cubic GeF4 (#217), at 1 GPa by HSE06+D3 -> volume 15.0 A^3/atom; vs measured: GeF4 (I-43m) at ambient pressure: volume = 16.50 Å³/atom (diffraction)
monoclinic Hg2Cd2Se3Te (#6), under biaxial strain of -0.75% in the (100) plane by Stillinger-Weber (force field) -> volume 29.1 A^3/atom
trigonal SrCa2Te3 (#164) by optB88-vdW -> volume 34.0 A^3/atom
tetragonal Sb3O4Br (#123) by LAK -> volume 17.4 A^3/atom